We ran r2SCAN on orthorhombic NpRu6Al5 in Cmmm and found that its calculated band gap is 0.00 eV. When orthorhombic HfSnO4 in Cmmm is calculated with an optimally tuned hybrid with spin-orbit coupling, the calculated band gap is 4.87 eV. When tetradymite Bi2Te2S is calculated with HSE06, the calculated band gap is 0.66 eV. Experimentally, Bi2Te2S (R-3m) has a band gap of 0.22 eV (polycrystal, from the Seebeck coefficient against temperature). We ran HSE06 with spin-orbit coupling on tetragonal Hg3BeSe4 in I-42m and found that its calculated band gap is 0.68 eV. When orthorhombic Ag2SiTe2Se in Cmc21 is calculated with HSE06+D3, the calculated band gap is 1.27 eV. We ran HSE06 on orthorhombic NdBi3O4Cl4 in Pmm2 (remark: 4f levels left out) and found that its calculated band gap is 3.68 eV. When V2OF5 in P1 is calculated with HSE06, the calculated band gap is 2.47 eV. When monoclinic Bi3AsTe6 in Pm is calculated with r²SCAN+rVV10 (remark: without spin-orbit coupling), the calculated band gap is 0.57 eV. We ran HSE06 on orthorhombic RbZnTiOF5 in Imma and found that its calculated band gap is 5.01 eV. We ran r2SCAN on rhombohedral Y2CSe in R-3m and found that its calculated band gap is 0.10 eV. When CaBi2Ta2O9 in Cmc21 is calculated with HSE06, the calculated band gap is 4.28 eV. We ran HSE06 on tetragonal AgCu2SbSe4 in I-42m and found that its calculated band gap is 0.28 eV. When SnGeSi2 in I-42d is calculated with r2SCAN, the calculated band gap is 0.74 eV. When tetragonal Ca2YW2O8(AsO4) in I41/a is calculated with r²SCAN+rVV10, the calculated band gap is 4.32 eV. When monoclinic CuBTeSe in Cc is calculated with r2SCAN, the calculated band gap is 1.41 eV. When rhombohedral In3GaO6 in R-3 is calculated with DD-RSH-CAM with spin-orbit coupling, the calculated band gap is 4.08 eV. We ran HSE06 on tetragonal Gd2Cu2As3O in P4/nmm and found that its calculated band gap is 0.00 eV. We ran DD-RSH-CAM on CaSc2S4 in Pnma and found that its calculated band gap is 2.63 eV. When NaAs in P21/c is calculated with r²SCAN+rVV10, the calculated band gap is 0.91 eV. When monoclinic Ti9GeO20 in C2/m is calculated with HSE06, the calculated band gap is 3.36 eV. When orthorhombic CaBi2Se4 in Pnma is calculated with G0W0 with spin-orbit coupling, the calculated band gap is 1.20 eV. We ran HSE06 on SiNCl in Pca21 and found that its calculated band gap is 6.88 eV. When tetragonal YAgSb2 in P4/nmm is calculated with r2SCAN, the calculated band gap is 0.00 eV. We ran r²SCAN+rVV10 on hexagonal Ga4Te3S in P63mc and found that its calculated band gap is 0.78 eV.